Calculated properties

| crystal | symmetry | experimental value | method | atomic volume [Å3/atom] |
|---|---|---|---|---|
| In2O3 | C2/m | In2O3 (R-3c): volume 12.61 Å³/atom (diffraction) | r²SCAN | 12.3 |